DFT (PBEsol) run on TiTaCo₂ in P4/mmm, tetragonal finished: θD^el = 381.6 K
PET-MAD-S 1.6 (machine-learned potential) run on InGaSb2 in Pmc21 finished: θD^el = 217.4 K
r2SCAN meta-GGA run on VMoFe₂ in P4/mmm, tetragonal finished: θD^el = 540.8 K
PET-OMat-S (machine-learned potential) run on AgPtAu₂Al₄ in P2₁, monoclinic finished: θD^el = 247.0 K
DFT (PBEsol) run on lutetium scandium oxide in P6₃/mmc, hexagonal finished: θD^el = 462.1 K
MACE-MPA-0 (machine-learned potential) run on La₂Ag₄AlCdIn₂ in P4mm, tetragonal finished: θD^el = 131.4 K
DFT (PBEsol) run on HfZrAuAg in P4mm finished: θD^el = 275.6 K
DFT (PBEsol) run on nickel monosilicide in Pmmn, orthorhombic finished: θD^el = 520.1 K; vs experiment: NiSi (Pnma): Debye temperature = 497 K (single crystal, calorimetric, T^3 term of the low-temperature specific heat)
DFT (PBEsol) run on SrTeF₆ in C2/m, monoclinic finished: θD^el = 245.4 K
r2SCAN meta-GGA run on Cs2Ga2P2O in C2/m finished: θD^el = 253.5 K
DFT (PBEsol) run on Ba₂PN₃ in P1̄, triclinic finished: θD^el = 316.8 K
PET-OMAD-S (machine-learned potential) run on ordered Ti₂TaMo₀.₅W₀.₅Al₈ in Pm, monoclinic finished: θD^el = 467.2 K
PET-OMat-S (machine-learned potential) run on MnFeZnAl in Pmmm, orthorhombic finished: θD^el = 444.2 K
PET-OMat-S (machine-learned potential) run on ZrHf₂Se in Cmcm, orthorhombic finished: θD^el = 255.7 K
DFT (PBEsol) run on Rh₃Pt₇ in C2/m, monoclinic finished: θD^el = 318.1 K
PET-MAD-S 1.6 (machine-learned potential) run on CuAg₃Ge₄P₄S₄ in R3m, rhombohedral finished: θD^el = 305.8 K
r2SCAN meta-GGA run on HfTl₂Ga in Fmmm, orthorhombic finished: θD^el = 199.2 K
r2SCAN meta-GGA run on CdHg₂Se₃ in Cmc2₁, orthorhombic finished: θD^el = 150.8 K
r2SCAN meta-GGA run on Sc5Fe in P-1 finished: θD^el = 377.6 K
DFT (PBEsol) run on Sr2CaO3 in P-3m1 finished: θD^el = 487.4 K
DFT (PBEsol) run on LaNb₂O₆ in C2/m, monoclinic finished: θD^el = 457.6 K
PET-MAD-S 1.6 (machine-learned potential) run on ordered Pb₂BiI₀.₂₅Br₀.₇₅ in R3̄m, rhombohedral finished: θD^el = 119.3 K
r2SCAN meta-GGA run on Hf₂RePt in Cmmm, orthorhombic finished: θD^el = 282.0 K
r2SCAN meta-GGA run on CrIr₅ in Amm2, orthorhombic finished: θD^el = 401.2 K